Simulation summary

PBE+D3(BJ) gives ordered GaTe₀.₁₂₅Se₀.₈₇₅ (P3m1) an E_form of -0.51 eV atom⁻¹. DFT-PBEsol gives In2Te5 (I4/m) (remark: doubtful) a relative permittivity εr (electronic contribution, averaged over directions) of 16.25 and a n_avg (long-wavelength limit, mean over directions) of 4.032. DFT-HSE06 predicts that trigonal Cs3Sb2Br9 (P-3m1) (+1% uniaxial strain along [1-100]) has a calculated minimum direct band gap of 2.593 eV. In experiments on unstrained Cs3Sb2Br9 (trigonal, P-3m1), the optical gap is 2.3 eV. PET-MAD-S 1.6 (machine-learned potential) gives TaNbCN (P4/mmm) (+1.2% biaxial strain in the (100) plane) an E_strain of 4.150 meV atom⁻¹ and an average in-plane stress (tensile positive) of 4.846 GPa. DFT-PBEsol predicts that chalcopyrite ZnSiAs₂ (-3% biaxial strain in the (001) plane) has a lattice parameter along the a axis of 5.426 Å, a cell parameter along the c axis of 11.25 Å, a ρ_calc of 4.880 g/cm^3, a mean NN distance of 2.366 Å, a minimum first-shell distance around Zn of 2.405 Å and a d_max from Zn to its first coordination shell of 2.405 Å. When unstrained ZnSiAs2 (I-42d) is measured, a = 5.606 Å. When unstrained ZnSiAs2 (chalcopyrite, I-42d) is measured, the density is 4.715 g/cm³ (X-ray). PET-OMat-S (machine-learned potential) predicts that FeAsS (P21/c) (-4.5% biaxial strain in the (100) plane, other dimensions held) has an E_strain of 86.24 meV atom⁻¹ and an average in-plane stress (tensile positive) of -23.38 GPa. DFT-PBE gives a two-dimensional structure of Ga₅InTe₅Se (+2.25% biaxial strain in its plane) a calculated Eg of 1.16 eV. rev-vdW-DF2 gives GePbC2 (P3m1) an E_form of 1.28 eV atom⁻¹. DFT-r2SCAN predicts that ferroelectric orthorhombic ZrO₂ (remark: doubtful: the result may have an error that comes from the set-up or the analysis) has a CBM effective mass of 2.05 m₀. r2SCAN+D3(BJ) predicts that Hg₃K₂Si₂S₈ (C2) has a CBM effective mass of 0.45 m₀. DFT-r2SCAN gives MnP-type NiGe a DOS near EF (about ±0.4 eV) of 0.286 states/eV per atom. SevenNet-0 (machine-learned potential) predicts that InBaH3 (Pm-3m) has a longitudinal wave speed cL in a polycrystal of 2.671 km/s, a shear sound speed (polycrystalline) of 0.934 km/s and a Debye temperature from elastic constants of 125.4 K. revTPSS predicts that TiLi₂TeO₆ (R3) (remark: doubtful) has a mh* (harmonic average over directions) of 2.240 m₀. DFT-PBE predicts that PtNiGe2 (P21/m) (+0.5% biaxial strain in the (001) plane) has a d_max from Ge to its first coordination shell of 2.881 Å and an out-of-plane strain normal to (001) of -0.557 %. DFT-PBE predicts that SrSi2 (R-3m) (on the lattice of CaSi2) has a calculated Eg of 0.00 eV. Experimentally, unstrained SrSi2 (P4332) has a band gap of 0.04 eV (polycrystal, electrical transport). DFT-PBEsol gives hexagonal InGaO₃ a mean atomic volume of 11.6 Å^3/atom. Experimentally, it has a volume of 11.42 Å³/atom (diffraction). DFT-PBEsol gives TiO₂ (titanium oxide) (P3₁21) (+1% biaxial strain in the (0001) plane) an out-of-plane strain normal to (0001) of -1.319 %. DFT-PBE gives PtNi₃Ge₄ (platinum nickel germanide) (Pm) a lattice parameter along the a axis of 5.467 Å, a cell parameter along the b axis of 3.565 Å, a cell parameter along the c axis of 5.976 Å, a ρ_calc of 9.435 g/cm^3, a mean NN distance of 2.394 Å and a conventional unit cell angle β of 90.14 °. DFT-PBE predicts that Ti₂La₃N₃O₄ (I4̄m2) (-3% biaxial strain in the (001) plane) has a mh* (harmonic average over directions) of 0.670 m₀, an E_strain of 23.38 meV atom⁻¹ and an average in-plane stress (tensile positive) of -9.517 GPa. RPBE predicts that Sc₃LaO₆ (scandium lanthanum oxide) (R3) (remark: doubtful) has a CBM effective mass of 3.62 m₀. LDA+SOC predicts that Ge₂N₂O (Cmc2₁) (-1.5% uniaxial strain along [001]) has a CBM effective mass of 0.33 m₀. DFT (LDA) predicts that In3GaTe4 (I422) has a lowest ω_opt(Γ) (< 0 if imaginary) of -44.75 cm^-1. SevenNet-0 (machine-learned potential) predicts that Li₆CdCl₈ (lithium cadmium chloride) (Fm3̄m) has an E_form of -1.73 eV atom⁻¹. LAK gives Ba2BiTaO6 (P4/mmm) (remark: doubtful: it includes the strain energy of another functional's geometry) an E_form of -2.65 eV atom⁻¹. DFT-PBE predicts that LaSb₂As₃ (P6̄m2) has a C44 of 42.02 GPa, a ν_VRH of 0.287, a longitudinal wave speed cL in a polycrystal of 3.979 km/s, a shear sound speed (polycrystalline) of 2.177 km/s and a Debye temperature from elastic constants of 241.3 K. mBJ predicts that YScIn₄N₆ (yttrium scandium indium nitride) (Cm) has a calculated Eg of 2.37 eV. rigid-ion Morse (force field) gives 2H-AlCuO₂ (P6₃/mmc) (-1.2% biaxial strain in the (0001) plane) a lowest ω_opt(Γ) (< 0 if imaginary) of -86.42 cm^-1. LAK gives AlTaO₄ (aluminum tantalum oxide) (I4₁md) a calculated Eg of 3.40 eV. DFT-PBEsol gives Zr₂CN (P4/mmm) (+3% biaxial strain in the (100) plane, other dimensions held) a lowest ω_opt(Γ) (< 0 if imaginary) of 194.7 cm^-1. RPBE+D3 predicts that a sheet of AgBiCl4 (on the lattice of NaBiCl4) has an electron affinity χ of 4.43 eV. DFT-r2SCAN gives HfTaTiO6 (Imm2) a net magnetic moment μ of 0.11 Bohr magnetons per atom. DFT-PBEsol predicts that GeSi₂N₄ (Pm) (-1.5% uniaxial strain along [100]) has a CBM effective mass of 0.42 m₀.